First-principles data

| crystal | symmetry | case | functional | remark | result | measured |
|---|---|---|---|---|---|---|
| MoCo2B4 | Immm | (001) surface, 6.2 Å film | GGA-PBE | - | average nearest-neighbour interatomic distance 1.937 Å; distance between the top and bottom atomic planes of the slab 4.472 Å; smallest interatomic separation 1.800 Å | - |
| CaGaGe | P63/mmc | neutral Ge vacancy, 36-atom cell | GGA-PBEsol | - | electronic density of states near the Fermi level (within about 0.4 eV) 0.273 states/eV per atom | - |
| monoclinic Mg2SnSiN4 | Pc | - | GLLB-SC | - | electron effective mass 0.31 m_0 | - |
| (110)-oriented Heusler LiPd2Ga surface | Fm-3m | film thickness 8.4 Å | GGA-PBEsol | - | electronic density of states near the Fermi level (within about 0.2 eV) 0.437 states/eV per atom | - |
| (11-20)-oriented rhombohedral ordered Ga0.8Al0.2P surface | R3m | film thickness 3.9 Å | GGA-PBEsol | - | conduction band minimum below the vacuum level 3.8 eV | - |
| trigonal HfWCN | P3m1 | - | GGA-PBEsol | - | electronic density of states near the Fermi level (within about 0.2 eV) 0.357 states/eV per atom; avg. Fermi velocity v_F 3.702 10⁵ m/s; G_Hill 198.3 GPa; Hill-averaged Young's modulus 491.6 GPa; elastic constant C11 573.2 GPa; elastic constant C12 201.4 GPa | - |
| orthorhombic Sn2NBr | Pmn21 | - | PET-MAD-S 1.6+D3(BJ) (machine-learned potential) | - | mean atomic volume 23 Å³ per atom | - |
| (11-20)-oriented rhombohedral ordered In0.5Al0.5N surface | R3m | film thickness 6.7 Å | HSE06@PBE | - | conduction band minimum below the vacuum level 4.2 eV | - |
| (11-20)-oriented hexagonal NbB2 surface | - | film thickness 10.8 Å | GGA-PBEsol | - | vacuum work function 4.9 eV | NbB2 (P6/mmm): work function = 3.65 eV (probably effective work function, thermionic emission) |
| (10-10)-oriented wurtzite BP surface | - | film thickness 13.8 Å | PBE+D4 | - | conduction band minimum below the vacuum level 4.5 eV | - |
| WMoSe4 | Cm | - | rev-vdW-DF2 | - | calculated VBM–CBM gap 0.9 eV | Mo0.5W0.5Se2 (monolayer, P63/mmc): optical gap = 1.63 eV (monolayer, 12 K, photoluminescence) |
| HfTi4Se10 | P-3m1 | Sb substituting for Ti (site 2 of 2), 1 in 12 | PET-OMat-S (machine-learned potential) | doubtful: it includes the strain energy of another functional's geometry | substitution energy E_sub 3.2 eV | - |
| tetragonal SrAl4 | I4/mmm | neutral Sr vacancy, calculated in a cell of 25 atoms | r²SCAN | - | electronic density of states near the Fermi level (within about 0.4 eV) 0.253 states/eV per atom | - |
| (10-10)-oriented trigonal Mn3Ni6InGa2 surface | P-3m1 | film thickness 3.6 Å | GGA-PBE | - | average nearest-neighbour interatomic distance 2.387 Å; distance between the top and bottom atomic planes of the slab 2.593 Å; smallest interatomic separation 2.308 Å | - |
| BN | P-6m2 | sheet, 1 layer | rev-vdW-DF2 | - | energy of cleavage 0.4 J m⁻² | - |
| (010)-oriented orthorhombic WP2 surface | - | film thickness 16.8 Å | MACE-MPA-0 (machine-learned potential) | - | surface energy per unit area 1.2 J m⁻² | - |
| Ti2Pt2SiGe | P-4m2 | - | r²SCAN | - | highest phonon frequency at q = 0 for the cell used in the calculation 359.8 cm⁻¹; alloy formation enthalpy from the F-43m parent compounds TiPtGe and TiPtSi -1.286 meV atom⁻¹ | - |
| orthorhombic InBr | Cmcm | 2D slab, thickness 1 layer | PBE0@PBE | - | conduction band minimum below the vacuum level 1.9 eV | - |
| (11-20)-oriented trigonal SnSi5 surface | P3m1 | H-passivated thin film, t = 7.9 Å | DFT-LDA | - | calculated E_g^dir 1.094 eV | - |
| hexagonal TaC | P63mc | neutral Ta vacancy (site 2 of 2), 32-site supercell, μ_Ta at the Ta-rich limit | GGA-PBEsol | - | ΔE_f 4.3 eV | - |
| orthorhombic Ni5PtSi3 | Amm2 | - | DFT-LDA | doubtful: it includes the strain energy of another functional's geometry | alloy formation enthalpy from the P-62m parent compounds Pt2Si and Ni2Si 30.74 meV atom⁻¹ | - |
| MgCd4HgSe3S3 | Cm | - | r²SCAN | - | mean atomic volume 27 Å³ per atom | - |
| SrCu4As2 | R-3m | K substituting for Sr, 1 in 4 | r²SCAN | - | a 4.154 Å; c-axis lattice parameter 23.94 Å; average bond length at the dopant site (14 nearest neighbors) 3.386 Å; ΔV/V (per-atom volumes) 0.982 % | - |
| (11-20)-oriented hexagonal AuAg surface | P-6m2 | film thickness 7.2 Å | GGA-PBEsol | - | surface energy per unit area 1.2 J m⁻² | - |